Simulation summary

Task: estimate the r2SCAN+rVV10 result for a (001)-oriented surface of cotunnite-type manganese(II) fluoride (6.9 Å thick layer) (remark: not the ground state).
Answer: CBM depth below vacuum 3.44 eV

Task: estimate the PET-MAD-S 1.6 (machine-learned potential) result for monoclinic Ti2NbPd8 (C2/m).
Answer: cell volume per atom 15.2 Å3/atom

Task: estimate the r2SCAN result for monoclinic Ti6Al2PN (C2/m).
Answer: enthalpy of formation -0.86 eV atom⁻¹

Q: What does PBEsol give for a neutral Zn-site vacancy (site 3 of 6) in rhombohedral MgZn6S7 (R3m) (periodic cell with 42 atoms) (remark: doubtful)?
A: The total magnetic moment per cell is 0.166 μ_B and the highest spin moment of any atom is 0.032 μ_B.

Q: What does HSE06 give for As substituting for P in PdP3 (Im-3) (1 in 24)?
A: The electronic density of states near the Fermi level (within about 0.4 eV) is 0.338 states/eV per atom.

Task: estimate the r2SCAN+rVV10 result for neutral antisite Mn on the Zr sublattice in cubic ZrNbMn4 (F-43m) (24-atom simulation cell, with respect to the elemental phases).
Answer: defect formation enthalpy ΔHf 1.06 eV

Task: estimate the PBEsol result for La3Al3Si (Imm2).
Answer: cell volume per atom 25.8 Å3/atom

Q: What does EAM (force field) give for hexagonal TiAg2 (P6/mmm)?
A: The softest optical mode frequency at q = 0 (negative if unstable) is -31.31 cm⁻¹.

Task: estimate the HSE06 result for a neutral Mn-site vacancy in tetragonal MgMn2Te4 (I4_1/amd) (28-atom simulation cell, with respect to the elemental phases) (remark: doubtful: it includes the strain energy of another functional's geometry).
Answer: defect formation enthalpy ΔHf 3.21 eV

Q: What does LDA give for a (100)-oriented surface of orthorhombic SrO2 (strontium peroxide) (Cmcm) (10.3 Å thick layer)?
A: The CBM depth below vacuum is 1.10 eV.

Task: estimate the PBEsol result for a (100)-oriented surface of tetragonal Sc2SnO2 (I4/mmm) (7.1 Å thick layer).
Answer: surface energy 0.85 J/m^2

Task: estimate the LDA result for Ag replacing Cu in chalcopyrite CuBS2 (substituted fraction x = 1/10).
Answer: theoretical largest energy gap near the Fermi level 1.688 eV and theoretical HOMO-LUMO gap 1.688 eV
Measurements on undoped CuBS2 (I-42d) find a band gap of 3.61 eV (powder, UV-Vis diffuse reflectance).